| Crystal | Space group | System | Theory | Remark | Result | observed |
|---|---|---|---|---|---|---|
| CdAlGaS4 | P2 | +1% strain applied along the [100] axis | SevenNet-0 (machine-learned potential) | - | energy relative to the unstrained cell 0.247 meV/atom; uniaxial stress, positive in tension 0.342 GPa | - |
| cubic pyrochlore Sc2Ge2O7 | - | (111) biaxial strain, ε = +0.8% | DFT-PBEsol | - | lattice constant a 9.653 Å; density 5.128 g/cm³; mean distance to the nearest neighbour 1.939 Å; shortest distance from Ge to its first shell of neighbours 1.876 Å; longest distance from Ge to its first shell of neighbours 1.896 Å; strain normal to the (111) plane -0.618 % | - |
| Sn2Ge3Si3 | Cm | -2% uniaxial strain along [100] | GFN1-xTB (tight binding) | - | volume 24.8 Å³ per atom | - |
| GaAlNP | P3m1 | - | MACE-MPA-0+D3(BJ) (machine-learned potential) | - | shear modulus (Hill average) 40.94 GPa; Young's modulus (Hill average) 107.1 GPa; elastic constant C11 141.3 GPa; elastic constant C12 66.36 GPa; elastic constant C13 57.72 GPa; elastic constant C33 197.7 GPa | - |
| ordered Mg0.75Zn0.25O | P4/mmm | - | WC | - | bulk modulus 165 GPa | - |
| YSc4AlN6 | Pm | +1.2% shear strain between [001] and [010] | DFT-HSE06 | - | computed smallest direct gap 1.159 eV | - |
| TiNiSi4 | Amm2 | - | DFT-PBEsol | - | volume 13.1 Å³ per atom | - |
| MnFe2 | C2/m | - | vdW-DF-cx | doubtful | computed band gap 0.00 eV | - |
| ordered Sn0.25Si0.75O2 | C2 | - | DFT-PBE | - | mean electron mass 0.73 electron masses | - |
| Sr2ScS3F | I4mm | external pressure of 3 GPa | revPBE | doubtful | mean electron mass 0.37 electron masses | - |
| ScTaO4 | P2_1/c | (001) biaxial strain, ε = -1.2% | optB88-vdW | doubtful | mean electron mass 1.50 electron masses | - |
| ordered Mg0.5Zn0.5 | P6_3/mmc | -1.2% strain applied along the [0001] axis | MACE-MPA-0 (machine-learned potential) | - | energy relative to the unstrained cell 0.399 meV/atom; uniaxial stress, positive in tension -0.581 GPa | - |
| AuGaSTe | R3m | external pressure of 0.5 GPa | PBE+D3(BJ) | - | computed band gap 0.00 eV | - |
| body-centered cubic Ni | - | - | DFT-PBE | - | volume 11.0 Å³ per atom | Ni (Fm-3m): volume 10.94 Å³/atom (diffraction) |
| ordered ZnS0.5Te0.5 | R3m | +2.25% strain applied along the [0001] axis | DFT-PBE | - | lowest optical phonon at the zone centre (negative if imaginary) 55.12 cm⁻¹ | - |
| RbTaO3 | Amm2 | - | DFT (LDA) | doubtful | hole mass (harmonic mean over directions) 1.393 m_e | - |